First-principles data

Measurements on unstrained SiC (F-43m) find a volume of 10.35 Å³/atom (diffraction). We ran PET-MAD-S 1.6 (machine-learned potential) on 3C-SiC in F-43m (under uniaxial strain of +3% in the [110] direction) and found that its average volume per atom is 11 Å³ per atom.
When a 2D form of ZrS2 (biaxial strain ε_∥ = +2%) is calculated with GFN1-xTB (tight binding), the strain energy per atom is 6.505 meV per atom and the mean in-plane stress (σ_xx + σ_yy)/2 (negative in compression) is 1.212 N/m.
As measured, unstrained PbTaSe2 (P-6m2) has a band gap of 0 eV (a metal, no gap). When PbTaSe2 in P-6m2 (applied [0001]–[1-100] shear of +6.75%) is calculated with LDA, the calculated energy gap is 0.0 eV.
We ran PBE on CoNi3Al4 in R3 (on the lattice of CoNi3Si4) and found that its mean nearest-neighbor separation is 2.348 Å and its ⟨d⟩ from the Al site to its 13 NNs is 2.578 Å.
We ran PBE on HfMoN2 in P-6m2 (on the lattice of HfZrN2) (remark: doubtful: the average over energy may be far from the value at the Fermi level itself, and can even change the other way) and found that its N(E) within ~0.2 eV of E_F is 0.726 states/eV per atom.
When GaIn2Lu in P4/mmm (under uniaxial strain of -0.8% in the [100] direction) is calculated with PBEsol (remark: doubtful), the strain energy per atom is 0.314 meV per atom.
We ran r2SCAN on AlMnCuF6 in P-31c and found that its highest spin moment of any atom is 4.650 μ_B.
We ran PBEsol on Ir2Si in P63/mmc (at 10 GPa) and found that its N(E) within ~0.2 eV of E_F is 0.458 states/eV per atom.
When CrSi2-type Al2W is calculated with r2SCAN, the N(E) within ~0.2 eV of E_F is 0.697 states/eV per atom.
When InVO4 in Cmmm is calculated with r2SCAN, the hole effective mass m_h* harmonically averaged over directions is 1.899 mₑ.
We ran r2SCAN on SnPbCSe in R3m (at 2 GPa) and found that its lattice parameter a is 3.823 Å, its cell parameter along the c axis is 24.71 Å, its theoretical density is 6.641 g/cm³ and its mean nearest-neighbor separation is 2.292 Å.
We ran PBE on PbBF4I in F-43m and found that its theoretical density is 5.587 g/cm³, its mean nearest-neighbor separation is 1.958 Å, its lattice parameter a is 7.939 Å and its ⟨d⟩ from the Pb site to its 16 NNs is 3.377 Å.
We ran PET-OMat-S (machine-learned potential) on K2Te in Fm-3m and found that its polycrystalline P-wave velocity is 2.998 km/s, its isotropic aggregate V_S is 1.670 km/s and its Debye temperature from elastic constants is 153.9 K.
When Cs2Ge2Cl3Br3 in Cm is calculated with LDA, the average volume per atom is 30 Å³ per atom.
We ran PBEsol on LiSbHf2O6 in I-42m (at 8 GPa) and found that its electron effective mass is 0.45 mₑ.
We ran r2SCAN on antiperovskite MgCCo3 in Pm-3m (spins ferromagnetic) (remark: doubtful: it includes the strain energy of another functional's geometry) and found that its heat of formation is 0.0 eV per atom.